Computed values

C4H4AlI3N2 in P-1; optPBE-vdW (remark: doubtful); direction-averaged hole mass mh (harmonic mean) 2.381 m_0
monoclinic Tl4SrBaO4 in P2/m; N12; direction-averaged hole mass mh (harmonic mean) 0.627 m_0
trigonal SiSb4S7 in P-3m1; vdW-DF3-opt2 (remark: doubtful: the gap is so narrow that the bands may be inverted); direction-averaged hole mass mh (harmonic mean) 0.302 m_0
orthorhombic GeS in Pnma, applied [100]–[010] shear of +1.8%; MS2; direction-averaged hole mass mh (harmonic mean) 1.053 m_0; vs measured: unstrained GeS (orthorhombic layered, Pnma): hole mass = 1.59 m_e (along b, 77 K, ARPES)
tetragonal NbNaO3 in P4mm, applied [001]–[110] shear of +5.4%; HSE06 (remark: doubtful); direction-averaged hole mass mh (harmonic mean) 1.486 m_0
monoclinic NiCs2IClBr2 in Pm; r2SCAN+rVV10 (remark: doubtful); direction-averaged hole mass mh (harmonic mean) 9.116 m_0
tetragonal In2LiAsS2 in I-4m2; r2SCAN; direction-averaged hole mass mh (harmonic mean) 0.341 m_0
monoclinic InScS3 in P2/m; PBEsol; direction-averaged hole mass mh (harmonic mean) 0.898 m_0
scheelite-type LaAsO4, cell parameters taken from LaSbO4; r2SCAN (remark: doubtful); direction-averaged hole mass mh (harmonic mean) 2.879 m_0
tetragonal Ta2MgO6 in P4_2/mnm; LDA; direction-averaged hole mass mh (harmonic mean) 1.984 m_0
cubic TaAlBa2O6 in Fm-3m; MS2 (remark: doubtful); direction-averaged hole mass mh (harmonic mean) 1.206 m_0
Al6S2OSe6 in Imm2; LDA; direction-averaged hole mass mh (harmonic mean) 1.886 m_0
hexagonal SnKAs in P6_3mc, +2% biaxial strain parallel to (10-10), zero out-of-plane strain; LDA; direction-averaged hole mass mh (harmonic mean) 0.282 m_0; E_strain 5.063 meV/atom; avg. in-plane stress (+ = tension) 1.314 GPa
tetragonal Zn2SnCdTe4 in I-4; r2SCAN; direction-averaged hole mass mh (harmonic mean) 0.488 m_0
LiLuNiSi in F-43m; EV93; direction-averaged hole mass mh (harmonic mean) 0.317 m_0
In2TaNbO8 in P2; LAK (remark: doubtful); direction-averaged hole mass mh (harmonic mean) 2.099 m_0
CaBNO5 in P3121; LAK; direction-averaged hole mass mh (harmonic mean) 1.470 m_0
monoclinic C22F14 in P2_1/c, (010) biaxial strain, ε = -3%; rVV10; direction-averaged hole mass mh (harmonic mean) 3.139 m_0; E_strain 2.087 meV/atom; avg. in-plane stress (+ = tension) -1.042 GPa
orthorhombic TaLiS3 in Pnma, (010) biaxial strain, ε = +2%; PBEsol; direction-averaged hole mass mh (harmonic mean) 0.773 m_0; E_strain 5.109 meV/atom; avg. in-plane stress (+ = tension) 2.314 GPa
monoclinic FeKSe2 in C2/c, (001) biaxial strain, ε = +0.75%; r2SCAN; direction-averaged hole mass mh (harmonic mean) 1.061 m_0; largest on-site spin moment 3.379 Bohr magnetons; E_strain 0.255 meV/atom; avg. in-plane stress (+ = tension) 0.265 GPa; vs measured: unstrained FeKSe2 (C2/c): ordered moment = 3 μB (powder, for Fe, neutron diffraction)
monoclinic C2H8N2 in P2_1/c; TASK (remark: doubtful); direction-averaged hole mass mh (harmonic mean) 1.571 m_0
hexagonal ordered Hg0.5Zn0.5S in P6_3mc; PBEsol; direction-averaged hole mass mh (harmonic mean) 0.162 m_0; isotropic shear modulus μ (Hill approximation) 22.70 GPa; Young's modulus (Voigt–Reuss–Hill average) 61.18 GPa; elastic stiffness c11 92.44 GPa; elastic stiffness c12 51.16 GPa
monoclinic SnPb2MgS4 in C2/m; TM; direction-averaged hole mass mh (harmonic mean) 0.288 m_0
orthorhombic WBi2O6 in Aea2, -4.5% biaxial strain parallel to (001), zero out-of-plane strain; r2SCAN (remark: doubtful); direction-averaged hole mass mh (harmonic mean) 1.779 m_0